Computed values

Sn<sub>2</sub>NbTe<sub>6</sub> (C2/m, no. 12) was studied in r2SCAN+rVV10, where its volume equals 30.9 Å3/atom.
Within r2SCAN+rVV10, YCs2BiSeS3 (Pm) is found to have a hole conductivity effective mass (directional harmonic mean) of 0.497 m0.
Within r²SCAN, SnZrHfBa3O9 (P3m1, trigonal) (remark: without LO-TO splitting) is found to have an ω<sub>max</sub>(Γ) of 789 1/cm.
Within MACE-MPA-0 (machine-learned potential), Pb<sub>2</sub>ZrTiO<sub>6</sub> (Cm, no. 8) (-4.5% (010) biaxial strain) (remark: without LO-TO splitting) is found to have an ω<sub>max</sub>(Γ) of 804 1/cm.
Within HSE06, BaSrPdAg (Amm2, no. 38) (-1% (001) biaxial strain) is found to have a lowest ω<sub>opt</sub>(Γ) (< 0 if imaginary) of 60.52 1/cm.
Ge3S4Se2 (P3m1) was studied in r2SCAN+D3(BJ), where its volumetric mass density equals 4.481 g/cc, its average distance from each atom to its closest neighbor equals 2.445 Å, its lattice parameter a equals 3.471 Å, its c-axis lattice parameter equals 17.90 Å and its avg. NN distance at the Ge site (6 neighbors) equals 2.454 Å.
Within MS-PBEl, Mn<sub>2</sub>CoSn (F-43m, no. 216) (-2% (111) biaxial strain) is found to have a density of states within about 0.2 eV of the Fermi energy of 0.734 states/eV per atom, an average electron speed at the Fermi level of 3.151 10⁵ m/s, a strain energy of 9.852 meV atom⁻¹ and an average in-plane stress (tensile positive) of -4.918 GPa.
PtZn (P4/nmm) was studied in HISS+SOC, where its density of states within about 0.2 eV of the Fermi energy equals 0.292 states/eV per atom and its average electron speed at the Fermi level equals 7.307 10⁵ m/s.
2H-ZnS ([1-100] axis strained uniaxially by +2.25%) was studied in PET-OMat-S (machine-learned potential), where its volume equals 20.4 Å3/atom. When unstrained ZnS (P63mc) is measured, the volume is 19.81 Å³/atom (diffraction).
Within r²SCAN, CoPtSi<sub>4</sub> (P4/mmm, no. 123) (P = 6 GPa) is found to have a volumetric strain of -3.069 %.
Within HSE06, SrMgAg<sub>2</sub>Si<sub>2</sub> (P-3m1, no. 164) is found to have a lowest ω<sub>opt</sub>(Γ) (< 0 if imaginary) of 68.39 1/cm.
Within SevenNet-0 (machine-learned potential), Ba<sub>2</sub>GaO<sub>4</sub> (I4/mmm, no. 139) is found to have a bulk modulus B<sub>0</sub> of 91 GPa.
Within PBEsol, YIr<sub>2</sub>GeP (I4mm, no. 107) is found to have an in-plane ρλ product of 20.17 10⁻¹⁶ Ω m², a product of resistivity and electron mean free path along the c direction of 11.63 10⁻¹⁶ Ω m², a VRH Poisson's ratio of 0.288, a longitudinal sound velocity v<sub>l</sub> (polycrystalline) of 5.106 km s⁻¹, a transverse wave speed c<sub>T</sub> in a polycrystalline solid of 2.784 km s⁻¹ and a Debye temperature from elastic constants of 364.9 K.
LaYIr<sub>2</sub>B<sub>2</sub>N<sub>2</sub> (P4mm, no. 99) was studied in PBEsol, where its bulk modulus B<sub>0</sub> equals 211 GPa.
La<sub>4</sub>Se<sub>3</sub>SCl<sub>4</sub> (Pm, no. 6) (+2.4% biaxial strain parallel to (001), zero out-of-plane strain) was studied in M08-HX, where its calculated E<sub>gap</sub> equals 4.46 eV.
Within PBEsol, Ga<sub>4</sub>NP<sub>2</sub>As (I-42m, no. 121) (shear strain of +5.4% between the [110] and [001] directions) is found to have a lowest ω<sub>opt</sub>(Γ) (< 0 if imaginary) of 97.38 1/cm.